When In3Al2GaN6 (space group Cm) is calculated with DFT (PBE), the hole mass (harmonic mean over directions) is 0.412 m_e.
We ran DFT (PBEsol) on Na3Y2InS6 (space group C2/m) and found that its hole mass (harmonic mean over directions) is 0.546 m_e, its shear modulus (Hill average) is 30.04 GPa, its Young's modulus (Hill average) is 74.83 GPa, its highest zone-centre vibration of the computed cell is 279.8 cm⁻¹, its energy of mixing from NaInS2 and NaYS2 in the R-3m structure is 23.48 meV/atom and its Poisson's ratio (Hill average) is 0.246.
We ran DFT (PBEsol) on a neutral vacant silver site in Ag3Cd (space group P6_3/mmc) (24-atom supercell) (remark: doubtful) and found that its density of states within about 0.4 eV of the Fermi level is 0.321 states/eV per atom.
We ran revPBE on substitutional oxygen on the nitrogen site (site 2 of 2) in delta-molybdenum mononitride (space group P6_3mc) (12.5% O doping) and found that its density of states within about 0.4 eV of the Fermi level is 0.391 states/eV per atom.
When Mg2Ge (Fm-3m) is measured, the band gap is 0.57 eV (optical indirect gap). When antifluorite Mg2Ge (space group Fm-3m) is calculated with HSEsol, the theoretical widest gap near the Fermi level is 0.490 eV and the theoretical gap between filled and empty levels is 0.490 eV.
We ran hybrid DFT (HSE06) on a LaTeF(100) slab (space group P4/nmm) (film 8.5 angstroms in thickness) and found that its theoretical smallest direct gap is 2.303 eV.
We ran DFT (LDA) on a thin film exposing the (001) face of nickel monoaluminide (~10 Å thick, indexed on the ordered crystal's axes) and found that its work function is 3.99 eV.
We ran DFT (PBEsol) on MoZn7 (space group Fm-3m) and found that its lattice constant a is 7.653 Å.
When the (100) surface of GeSc2Te4 (space group I-4m2) (11.7 Å film) is calculated with DFT (PBEsol), the mean distance to the nearest neighbour is 2.779 Å, the distance between the film's outermost nuclei is 9.530 Å and the shortest distance between two atoms is 2.729 Å.
When neutral zirconium on the iron site in ZrNbFe4 (space group F-43m) (relative to the pure elements, supercell of 24 atoms) is calculated with PET-OMat-S (machine-learned potential), the formation energy is 1.53 eV.
We ran PBE0 on a TiGeO4(010) slab (space group Cmmm) (film 6.4 angstroms in thickness) and found that its theoretical band gap is 4.23 eV.
When the (111) surface of RhAl3 (space group Pm-3m) (4.4 Å film) is calculated with MACE-MPA-0 (machine-learned potential), the surface energy is 0.89 J/m².